[r²SCAN] Th2CoGe2 [C2/m]: volume = 22 Å³ per atom
[r²SCAN] Sc3Ti2Si3 [P6_3/mcm]: volume = 18 Å³ per atom
[r²SCAN] Al4Mo5ReN12 [P-62m]: volume = 10 Å³ per atom
[r²SCAN] NaGdGe28Te6Se24 [P1]: volume = 25 Å³ per atom
[r²SCAN+U] Na3Mo4O12 [R-3]: volume = 14 Å³ per atom
[r²SCAN] Pt3Al [Pm-3m]: volume = 15 Å³ per atom
[GGA-PBEsol] BaMgSi [P4/nmm]: volume = 27 Å³ per atom; vs measured: volume 27.88 Å³/atom (diffraction)
[r²SCAN] YRhMoO6 [P-31c]: volume = 12 Å³ per atom